FeCo2 (P-3m1) | DFT-PBEsol | lattice constant a 2.468 Å | lattice parameter c 6.082 Å | density 8.992 g/cc | average nearest-neighbour interatomic distance 2.446 Å | minimum atomic pair distance r_min 2.436 Å
InAlAsBi (P3m1), Be atom occupying an Al lattice site, substituted fraction x = 1/9 | DFT-PBE | lattice constant a 4.416 Å | lattice parameter c 7.310 Å | average distance from the dopant site to its 4 nearest neighbors 2.487 Å | relative change in volume per atom -1.648 %
LiGaS2 (I-42d) | DFT-PBEsol | lattice constant a 5.591 Å | density 2.909 g/cc | mean bond length at the Li site for 4-fold coordination 2.420 Å; vs experimental value: LiGaS2 (Pna21): density 2.94 g/cm³ (calculated X-ray density)
YF3 (Pm-3m) | DFT-PBEsol | lattice constant a 4.331 Å | density 2.983 g/cc | average nearest-neighbour interatomic distance 2.165 Å | mean bond length at the Y site for 6-fold coordination 2.165 Å; vs experimental value: YF3 (Pnma): density 5.069 g/cm³
ordered Cd0.5Hg0.5S0.5Te0.5 (P3m1) | DFT-PBE | lattice constant a 4.461 Å | lattice parameter c 7.297 Å
Co2Cu (P2/m) | DFT-PBEsol | lattice constant a 4.324 Å | cell parameter along the b axis 2.454 Å | lattice parameter c 6.062 Å | density 9.367 g/cc | average nearest-neighbour interatomic distance 2.441 Å | conventional unit cell angle β 91.39 deg
InGa4AlN6 (P3m1) | DFT-PBEsol | lattice constant a 3.222 Å | lattice parameter c 15.83 Å
ordered Ta0.5Nb0.5P (Cm), Mo atom occupying a Nb lattice site (site 1 of 2), 16.7% Mo substitution | DFT-PBE | lattice constant a 11.85 Å | cell parameter along the b axis 3.332 Å | lattice parameter c 6.670 Å | average distance from the dopant site to its 6 nearest neighbors 2.511 Å | relative change in volume per atom -0.878 %
CsNiCl3-type CsCdBr3 | DFT-PBE | lattice constant a 7.894 Å | lattice parameter c 6.920 Å | density 4.313 g/cc | average nearest-neighbour interatomic distance 3.046 Å | minimum atomic pair distance r_min 2.820 Å; vs experimental value: a = 7.681, c = 6.726 Å (hexagonal), density 4.77 g/cm³ (hexagonal)
ordered MoSSe0.25Te0.75 (Pm) | r2SCAN+D3(BJ) | lattice constant a 5.693 Å | cell parameter along the b axis 3.314 Å | lattice parameter c 13.64 Å
Sb2SSeI2 (Pmn21) | PBE+D3(BJ) | lattice constant a 4.082 Å | cell parameter along the b axis 8.550 Å | lattice parameter c 10.25 Å
ordered PtGe0.25Si0.75 (Pm) | DFT-PBE | lattice constant a 5.710 Å | cell parameter along the b axis 3.659 Å | lattice parameter c 6.032 Å | conventional unit cell angle β 90.20 deg
ordered InAs0.75P0.25 (P-43m) | DFT-PBE | lattice constant a 6.118 Å | density 5.186 g/cc | average nearest-neighbour interatomic distance 2.626 Å | mean bond length at the As site for 4-fold coordination 2.665 Å
Na2CoSnO4 (C2/m) | DFT-PBE | lattice constant a 10.99 Å | cell parameter along the b axis 3.146 Å | lattice parameter c 5.541 Å | density 5.062 g/cc | average nearest-neighbour interatomic distance 2.188 Å | conventional unit cell angle β 99.84 deg
WSiC2 (P3m1), P atom occupying a C lattice site (next to 4 Si), (0001) biaxial strain ε_∥ = -0.5% (ordered-cell indexing), 1 of 16 sublattice sites | DFT-PBEsol | lattice constant a 3.077 Å | lattice parameter c 11.29 Å | average distance from the dopant site to its 4 nearest neighbors 2.183 Å | relative change in volume per atom 1.548 %
Mn3Sn (P63/mmc) | DFT-PBEsol | lattice constant a 5.368 Å | lattice parameter c 4.247 Å | density 8.886 g/cc | average nearest-neighbour interatomic distance 2.493 Å | minimum atomic pair distance r_min 2.428 Å
ordered TiSi0.5Ge0.5 (Cmmm) | DFT-PBEsol | lattice constant a 3.643 Å | cell parameter along the b axis 4.324 Å | lattice parameter c 7.542 Å
Cd3TeS2 (Cm), Sb substituting for Te, 1 in 6 | DFT (r2SCAN) | lattice constant a 7.481 Å | cell parameter along the b axis 13.01 Å | lattice parameter c 7.000 Å | average distance from the dopant site to its 4 nearest neighbors 2.818 Å | relative change in volume per atom 0.056 %
ordered Sn0.1Si0.4Ge0.5 (Cm), Al atom occupying a Si lattice site (site 1 of 4), substituted fraction x = 1/12 | DFT-PBEsol | lattice constant a 13.27 Å | cell parameter along the b axis 3.988 Å | lattice parameter c 9.800 Å | average distance from the dopant site to its 4 nearest neighbors 2.459 Å | relative change in volume per atom 0.629 %
schreibersite (Fe3P) | DFT-PBEsol | lattice constant a 8.897 Å | lattice parameter c 4.314 Å; vs experimental value: a = 9.102, c = 4.459 Å (295 K, powder X-ray diffraction)
ScInO3 (R3c) | DFT-PBEsol | lattice constant a 5.396 Å | lattice parameter c 14.40 Å | density 5.701 g/cc | average nearest-neighbour interatomic distance 2.070 Å | mean bond length at the Sc site for 6-fold coordination 2.123 Å
ordered W0.5Mo0.5Si2 (P4/mmm) | DFT-PBE | lattice constant a 3.223 Å | lattice parameter c 7.870 Å
YCrO4 (I41/a) | DFT-PBEsol | lattice constant a 4.984 Å | lattice parameter c 11.15 Å | density 4.913 g/cc | average nearest-neighbour interatomic distance 1.811 Å | minimum atomic pair distance r_min 1.708 Å; vs experimental value: a = 5, c = 11.259 Å (synchrotron powder XRD)
Hf3ZrO8 (I-42m) | DFT-PBE | lattice constant a 5.101 Å | lattice parameter c 10.50 Å
In3Al3P5As (P3m1) | DFT-PBEsol | lattice constant a 4.021 Å | lattice parameter c 19.91 Å
ordered CuIn0.5Ga0.5O2 (P-3m1), Sn atom occupying a Ga lattice site, substituted fraction x = 1/4 | DFT-PBE | lattice constant a 3.245 Å | lattice parameter c 11.71 Å | average distance from the dopant site to its 6 nearest neighbors 2.178 Å | relative change in volume per atom 3.832 %
Hf2Ti5N7 (P-1), Bi atom occupying a Ti lattice site (site 3 of 3), substituted fraction x = 1/10 | DFT-PBEsol | lattice constant a 3.108 Å | cell parameter along the b axis 6.911 Å | lattice parameter c 7.562 Å | average distance from the dopant site to its 6 nearest neighbors 2.337 Å | relative change in volume per atom 4.832 %
NiFe (P4mm), Al atom occupying a Fe lattice site (site 1 of 4), 12.5% Al substitution | DFT-PBE | lattice constant a 2.526 Å | lattice parameter c 14.27 Å | average distance from the dopant site to its 12 nearest neighbors 2.543 Å | relative change in volume per atom 0.725 %
ordered HfS0.5SeTe0.5 (P3m1) | r2SCAN+D3(BJ) | lattice constant a 3.759 Å | lattice parameter c 12.58 Å
Ga5AlSb6 (P3m1), Te atom occupying a Sb lattice site (site 6 of 6), substituted fraction x = 1/18 | DFT (r2SCAN) | lattice constant a 4.379 Å | lattice parameter c 21.19 Å | average distance from the dopant site to its 4 nearest neighbors 2.765 Å | relative change in volume per atom 1.333 %
Ni2AuInBi (P3m1) | DFT-PBEsol | lattice constant a 4.361 Å | lattice parameter c 5.389 Å | density 11.94 g/cc | average nearest-neighbour interatomic distance 2.618 Å | minimum atomic pair distance r_min 2.608 Å
W2MoSi6 (C2/m) | DFT-PBE | lattice constant a 12.05 Å | cell parameter along the b axis 4.564 Å | lattice parameter c 4.547 Å | density 8.545 g/cc | average nearest-neighbour interatomic distance 2.607 Å | conventional unit cell angle β 100.7 deg